Computed values

At the PET-OMat-S (machine-learned potential) level, Y2Ga2AlN5 (R3m) shows an elastic constant C44 of 20.26 GPa, a ν_VRH of 0.344, an aggregate compressional wave velocity VP of 6.197 km/s, a transverse elastic wave velocity in the polycrystal of 3.018 km/s and a θD from the mean sound velocity of 417.4 K.

According to MACE-MPA-0 (machine-learned potential), V2SnSrO8 (P-3m1) (-3% biaxial strain in the (11-20) plane) has a volume per atom of 16 A^3/atom.

According to DSH, NaHF (C2/m) has a computed smallest valence-to-conduction band gap at the same k-point of 13.29 eV.

According to r²SCAN+SOC, Bi6La3SbAs2 (C2/m) (+0.5% biaxial strain in the (010) plane) has a DOS near EF (about ±0.4 eV) of 0.593 states/eV per atom.

At the SOGGA level, Zn6IrCa2 (P-3m1) shows a volume per atom of 17 A^3/atom.

According to hybrid DFT (HSE06), Hg2Mg2SSe3 (P3m1) has a formation energy from the elements of -0.9 eV atom⁻¹.

According to hybrid DFT (HSE06), Zn2HgCd3Te6 (Cm) (+1% biaxial strain in the (100) plane) has a longest Cd bond length in the first coordination shell of 2.851 angstrom and an out-of-plane strain normal to (100) of -1.219 %.

According to Tersoff (force field), ST12 Ge (+3.38% shear strain between [110] and [001]) has an E_strain of 1.778 meV atom⁻¹ and a shear stress component of 0.773 GPa.

According to r²SCAN+rVV10, Al2AgNiRu (I4mm) (+0.75% biaxial strain in the (001) plane) has an E_strain of 1.203 meV atom⁻¹ and a ⟨σ∥⟩ (tension positive) of 1.902 GPa.

At the HSE12s level, LaNiO3 (Imma) (+1.5% shear strain between [010] and [001]) shows a computed electronic band gap of 0.0 eV. In the lab, unstrained LaNiO3 (phase not stated) shows a band gap of 0 eV (metallic, no gap).

At the r²SCAN+rVV10 level, MnNi5 (Cmmm) shows a volume per atom of 11 A^3/atom.

At the DFT (PBEsol) level, TaLiN2 (R-3m) (remark: doubtful) shows a directional harmonic mean hole mass ⟨1/mh*⟩⁻¹ of 0.777 m0.

According to DFT (r2SCAN), Sn8AuAg (C222) (+1% biaxial strain in the (100) plane) has a DOS near EF (about ±0.2 eV) of 0.419 states/eV per atom and a ⟨σ∥⟩ (tension positive) of 0.919 GPa.

According to revTPSS, RuSn2 (I4/mcm) (+1.6% biaxial strain in the (100) plane) has a computed electronic band gap of 0.0 eV.

At the DFT (LDA) level, WZnBa2O6 (Fm-3m) shows an average high-frequency dielectric constant of 4.998, a mean long-wavelength refractive index of 2.236 and a birefringence (ne − no) of 0.000.

According to DFT (r2SCAN), D019 SnFe3 (+2.4% biaxial strain in the (0001) plane, other dimensions held) has a mean nearest-neighbour distance of 2.574 angstrom, a min. Sn–1NN distance of 2.813 angstrom and a longest Sn bond length in the first coordination shell of 2.824 angstrom.

At the DFT (PBEsol) level, PbSnGe3Si3 (Pm) shows a lattice constant a of 7.169 angstrom, a unit-cell parameter b of 4.135 angstrom, a length of lattice vector c of 7.171 angstrom, a density of 5.222 g/cc, a mean nearest-neighbour distance of 2.484 angstrom and a cell angle beta (conventional cell) of 110.0 degrees.

At the hybrid DFT (HSE06) level, Co2LaB2 (Fddd) (on the lattice of YCo2B2) shows a computed electronic band gap of 0.0 eV. When unstrained Co2LaB2 (I4/mmm) is measured, the band gap is 0 eV (metallic, no gap).

According to hybrid DFT (HSE06), AlNaCs2Br6 (Fm-3m) has a ν_VRH of 0.259, an aggregate compressional wave velocity VP of 2.762 km/s, a transverse elastic wave velocity in the polycrystal of 1.574 km/s and a θD from the mean sound velocity of 162.3 K.

At the MACE-MPA-0 (machine-learned potential) level, HgMgS2 (R-3m) shows a formation energy from the elements of -0.7 eV atom⁻¹.

At the DFT (r2SCAN) level, tetragonal ZrO2 (+4.5% shear strain between [100] and [001]) shows a static εr of 46. When unstrained ZrO2 (tetragonal, P42/nmc) is measured, the static permittivity is 26 (ceramic, 298 K, at 100 kHz).

At the SevenNet-l3i5 (machine-learned potential) level, Zn2CdMg3O6 (P3m1) (remark: without LO-TO splitting) shows a maximum zone-center phonon frequency (no LO-TO splitting) of 594 cm^-1.

At the DFT (r2SCAN) level, Zn4Cd2SeTe5 (P3m1) shows a lowest optical phonon frequency at Γ (imaginary shown as negative) of 21.75 cm^-1, a lattice thermal conductivity at 300 K, averaged over x, y and z of 3.169 W/(m·K), a κ_lat ⊥ c at 300 K of 3.438 W/(m·K) and an orientation-averaged phonon thermal conductivity at 300 K for isotopically pure material of 3.217 W/(m·K).

According to SOGGA, Cu4CaAs2 (R-3m) has a formation energy from the elements of -0.4 eV atom⁻¹.